DFT results

wurtzite BP; vdW-DF-C09; bulk modulus B 165 GPa; vs expt.: BP (zinc blende, F-43m): bulk modulus = 173 GPa (elastic measurements)
LaZrNO2 in #51, at 2.5 GPa; r2SCAN meta-GGA; average electron effective mass 0.54 m_e
NiAs-type MnSe in #194, -2% biaxial strain in the (0001) plane; DFT (PBE); unit-cell edge length a 3.709 angstrom; c lattice constant 6.239 angstrom; mass per unit volume 5.984 g/cm³; avg. NN distance rNN 2.649 angstrom; minimum first-shell distance around Mn 2.649 angstrom; maximum distance from Mn to its first-shell neighbors 2.649 angstrom; vs expt.: unstrained MnSe (NiAs type, P63/mmc): a = 3.87, c = 6.3 Å (powder, 4.2 K, neutron diffraction); unstrained MnSe (cubic, Fm-3m): density = 5.35 g/cm³
Nb2Se3 in #11, -1.5% biaxial strain in the (001) plane; DFT (PBEsol); near-Fermi-level density of states (DOS, window half-width ≈ 0.2 eV) 0.507 states/eV per atom
L10 PtZn in P4/mmm; PET-OMAD-S (machine-learned potential); elastic stiffness coefficient c44 80.13 GPa
GeSi2N4 in Pm, at 15 GPa; B3LYP; theoretical lowest direct band-gap energy E_dir 6.082 eV
rock-salt CaO in Fm-3m; MACE-MPA-0 (machine-learned potential); cell volume per atom 14.1 Å^3/atom; vs expt.: volume = 13.95 Å³/atom (298 K, diffraction)
Sr2PdO3 in Immm; DFT (PBE); cell volume per atom 15.5 Å^3/atom; vs expt.: volume = 15.10 Å³/atom (diffraction)
PbZnSiSe4 in I-4; r2SCAN+rVV10; hole effective mass (harmonic mean over directions) 0.736 m_e
Bi2GaSbTe6, two-dimensional crystal, on the lattice of Bi2InSbTe6; MS2; ionisation energy 5.09 eV
ordered InSe0.5S0.5 in #160, +2.25% biaxial strain in the (0001) plane, other dimensions held; PBE+D3(BJ); elastic strain energy 7.432 meV atom⁻¹; direction-averaged in-plane stress σip (positive for tension) 1.854 GPa
Zr3Ti4N7 in #12; DFT (PBEsol) (remark: without LO-TO splitting); ω_max(Γ) 632 1/cm
ordered Cd0.5Zn0.5S in #156, P3m1 order with 12% unlike pairs; rSCAN (remark: doubtful: it includes the strain energy of another functional's geometry); E_rel (reference: P3m1 ordering, 25% unlike pairs) -0.092 meV atom⁻¹
Ga5AlN6 in #8; LDA (VWN); theoretical lowest direct band-gap energy E_dir 2.047 eV
HfSi3O8 in #5; DFT (PBEsol); formation energy -2.98 eV per atom
wurtzite CdS in P63mc, +2% biaxial strain in the (0001) plane; CHGNet 0.3.0+D3(BJ) (machine-learned potential) (remark: without LO-TO splitting); ω_max(Γ) 239 1/cm; vs expt.: CdS (F-43m): highest zone-centre phonon = 246 cm⁻¹ (film, 4.1 nm, 100 K, in situ resonant Raman)
In2GaAlO6 in Cm, +6.75% shear strain between [100] and [010]; DFT (PBEsol); theoretical lowest direct band-gap energy E_dir 1.479 eV
Sc2ZrAs2S2 in #47, +3% biaxial strain in the (010) plane; DFT (PBEsol); cell volume per atom 21.7 Å^3/atom
ordered MnTe0.5Se0.5 in #156, spins ferromagnetic; DFT (PBE) (remark: doubtful); near-Fermi-level density of states (DOS, window half-width ≈ 0.4 eV) 0.425 states/eV per atom; spin polarization ratio near the Fermi energy -35.41 %
Fe2Co in #69; PET-OMat-S (machine-learned potential); cell volume per atom 11.5 Å^3/atom
PtCu5 in #47; DFT (PBE); mass per unit volume 11.18 g/cm³; avg. NN distance rNN 2.560 angstrom; unit-cell edge length a 2.686 angstrom; b 3.600 angstrom; c lattice constant 7.879 angstrom; average distance from the Cu site to its 12 nearest neighbors 2.613 angstrom
RuCoAl2 in #225, -0.8% uniaxial strain along [111]; DFT (PBEsol); theoretical bandgap 0.00 eV
InTe, sheet, on the lattice of InSe; PET-MAD-S 1.6 (machine-learned potential) (remark: without LO-TO splitting); ω_max(Γ) 228 1/cm
PdInSn2 in #164, -1.2% biaxial strain in the (10-10) plane; PET-OMat-S (machine-learned potential); cell volume per atom 24.7 Å^3/atom
CrTaC2 in #123; DFT (PBEsol); lowest optical-branch frequency at the BZ center (negative for an imaginary mode) 174.8 1/cm
Sc2AlN3 in #164, P3m1 order with 17% unlike pairs; DFT-LDA (remark: doubtful: it includes the strain energy of another functional's geometry); E_rel (reference: P-3m1 ordering, 33% unlike pairs) 5.302 meV atom⁻¹
hexagonal Laves phase TiFe2; DFT (PBE); cell volume per atom 12.8 Å^3/atom; vs expt.: volume = 12.89 Å³/atom (diffraction)
ordered Ge1.5Si1.5N4 in #44; GLLB-SC; theoretical lowest direct band-gap energy E_dir 3.807 eV
Hf3C2 in #160; DFT (PBE); near-Fermi-level density of states (DOS, window half-width ≈ 0.2 eV) 0.452 states/eV per atom
V2CoAu in P4/mmm; DFT-LDA; near-Fermi-level density of states (DOS, window half-width ≈ 0.2 eV) 1.419 states/eV per atom; Fermi velocity averaged over the Fermi surface 2.370 10⁵ m/s
GdRh3B in Pm-3m; r2SCAN meta-GGA; near-Fermi-level density of states (DOS, window half-width ≈ 0.2 eV) 0.464 states/eV per atom; spin polarization ratio near the Fermi energy 17.83 %; maximum local spin moment 6.838 μB
SrSc2ZrO6 in R32; r2SCAN meta-GGA; formation energy -3.52 eV per atom